First-principles data

1. B2 MgAu [Pm-3m], (110) surface, 4.7 Å film: DFT-PBEsol D(E) averaged from about 0.2 eV below to about 0.2 eV above E_F 0.491 states/eV per atom
2. In2SeS [#164], 2D sheet, 3 monolayers: PBE+D3 cleavage energy E_cl 0.30 J/m²
3. PbGe [#216], (110) face, slab thickness = 6.8 Å: DFT-PBE average nearest-neighbor distance 2.801 Å, extent of the slab's atomic coordinates along the surface normal 5.299 Å, closest atom–atom distance 2.793 Å
4. SnSiGeO6 [#1], neutral vacant oxygen site (site 1 of 6), supercell size: 27 atoms: DFT-r2SCAN computed largest energy gap near the Fermi level 3.577 eV, computed gap between the highest occupied and lowest unoccupied levels 3.577 eV
5. Nb2W2S5Se3 [#156], neutral sulfur antisite on the tungsten site (next to 3 S and 3 Se), 36-atom cell, μ_i = μ_i(pure element): PBE+D3(BJ) formation enthalpy 5.25 eV
6. Ca2BiNbO6 [Amm2], Ta substituting for Nb, 1 in 4: DFT-r2SCAN computed largest energy gap near the Fermi level 3.490 eV, computed gap between the highest occupied and lowest unoccupied levels 3.490 eV
7. Ti4O5 [I4/m], (100) surface, 10.0 Å film: MACE-MPA-0 (machine-learned potential) surface energy 1.15 J/m²
8. rocksalt AlAs [#225], (001) face, slab thickness = 10.5 Å: PBE+D3(BJ) computed energy band gap 0.00 eV; vs lab value: bulk AlAs (F-43m): band gap = 2.17 eV (indirect, approximate)
9. RhCo2Pt3 [#123], (101) face, slab thickness = 5.3 Å: DFT-PBE surface energy 1.85 J/m²
10. epsilon-Cu3Sn [Pmmn], (100) surface, 4.3 Å film: DFT-PBEsol work function Φ 4.59 eV
11. AgAl3 [#12], (001) face, slab thickness = 14.9 Å: DFT-PBE average nearest-neighbor distance 2.790 Å, extent of the slab's atomic coordinates along the surface normal 13.99 Å, closest atom–atom distance 2.764 Å
12. BaSrTi2O6 [R3m]: DFT-PBE volume per atom 12.9 Å^3/atom
13. AuAg [#59], (010) face, slab thickness = 10.1 Å: SevenNet-0 (machine-learned potential) surface energy 0.86 J/m²
14. GaAlN2 [#26]: mBJ computed largest energy gap near the Fermi level 3.982 eV, computed gap between the highest occupied and lowest unoccupied levels 3.982 eV
15. hcp Al: DFT-PBEsol volume per atom 16.3 Å^3/atom; vs lab value: Al (Fm-3m): volume = 16.41 Å³/atom (diffraction)
16. Fe4Co [#139], (001) face, slab thickness = 14.1 Å: DFT (LDA) (remark: doubtful: it includes the strain energy of another functional's geometry) surface energy 3.38 J/m²